We ran vdW-DF-C09 on orthorhombic Ba3O9SnTi2 in Pmm2, no. 25 (under uniaxial strain of +1.6% in the [100] direction) and found that its theoretical E_gap is 1.71 eV. When GeSi5N8 in I-4 (-3% uniaxial strain along [110], other dimensions held) is calculated with revPBE, the theoretical E_gap is 3.71 eV. We ran GGA-PBEsol on trigonal In7Pd2Sn3 in P3m1, no. 156 and found that its theoretical E_gap is 0.00 eV. When h-NSc is calculated with HSE03, the theoretical E_gap is 1.26 eV. Experimentally, NSc (Fm-3m) has a band gap of 0.9 eV. When SnSi3O8 in C2/m (+1% biaxial strain in the (100) plane) is calculated with GW (G0W0 from PBE), the theoretical E_gap is 5.62 eV. When orthorhombic NbSi4W in Amm2, no. 38 ((010) biaxial strain, ε = +1.2%) is calculated with GGA-PBE, the theoretical E_gap is 0.00 eV. We ran PW91 on trigonal AlInN2 in P3m1, no. 156 ((0001) biaxial strain, ε = -0.75%) and found that its theoretical E_gap is 1.04 eV. Experimentally, Al0.5In0.5N (alloy, wurtzite, P63mc) has an optical gap of 2.56 eV (film, sputtered on sapphire, degenerate n-type 10^20-10^21 cm-3, Burstein-Moss shifted). When trigonal Ga8SSe5Te2 in P3m1, no. 156 (under uniaxial strain of -0.5% in the [11-20] direction) is calculated with HSE06@PBE, the theoretical E_gap is 0.99 eV. When orthorhombic O5SeSn in Pnma, no. 62 (using the SnSO5 cell parameters) is calculated with HSE, the theoretical E_gap is 1.63 eV. We ran GGA-PBE on rhombohedral GaInO6Sc2 in R3, no. 146 (R3 ordering, 46% unlike pairs) and found that its theoretical E_gap is 3.54 eV. We ran GGA-PBEsol on tetragonal MoNW in I41md, no. 109 (under uniaxial strain of -2% in the [110] direction) and found that its theoretical E_gap is 0.00 eV. We ran r²SCAN on rhombohedral GeNi4Si3 in R3, no. 146 ((0001) biaxial strain, ε = -3.6%) and found that its theoretical E_gap is 0.00 eV. When rhombohedral Ge9Si in R3m, no. 160 ((0001) biaxial strain, ε = -1.2%) is calculated with DFT-LDA, the theoretical E_gap is 0.37 eV. When zinc-blende AlAs in F-43m (+2% biaxial strain in the (111) plane, other dimensions held) is calculated with HSE06@PBE, the theoretical E_gap is 2.09 eV. When unstrained AlAs (cubic, F-43m) is measured, the band gap is 2.16 eV (indirect). When monoclinic O6Si2Sn in C2, no. 5 ((001) biaxial strain, ε = -0.8%) is calculated with vdW-DF-cx, the theoretical E_gap is 3.02 eV. When TaNb2N3 in Amm2 (-0.75% uniaxial strain along [100]) is calculated with GGA-PBEsol, the theoretical E_gap is 0.00 eV. We ran GGA-PBE on ζ-Fe2N-type CW2 (under uniaxial strain of +1.6% in the [001] direction) and found that its theoretical E_gap is 0.00 eV. Measurements on unstrained CW2 (orthorhombic, Pbcn) find a band gap of 0 eV (metallic, no gap). When tetragonal FeMn in P4/nmm, no. 129 is calculated with r²SCAN, the theoretical E_gap is 0.00 eV. We ran GGA-PBE on orthorhombic F4FeSn in Cmmm, no. 65 and found that its theoretical E_gap is 0.35 eV. We ran GGA-PBE on a 2D sheet of BiInSb2Te6 and found that its theoretical E_gap is 0.37 eV. We ran HSE06@PBE on pyrite-type O2Sn in Pa-3, no. 205 (at 6 GPa) and found that its theoretical E_gap is 2.50 eV. As measured, O2Sn (rutile, P42/mnm) at ambient pressure has a band gap of 3.8 eV (powder, UV-vis-NIR diffuse reflectance). We ran GGA-PBE on cubic Ag2AuSn in F-43m, no. 216 and found that its theoretical E_gap is 0.00 eV. When monoclinic Cu7InO4 in C2/m, no. 12 ((001) biaxial strain, ε = +0.75%) is calculated with HSE03, the theoretical E_gap is 0.95 eV. We ran HSE06@PBE on trigonal AgF2K in P-3m1, no. 164 and found that its theoretical E_gap is 3.69 eV.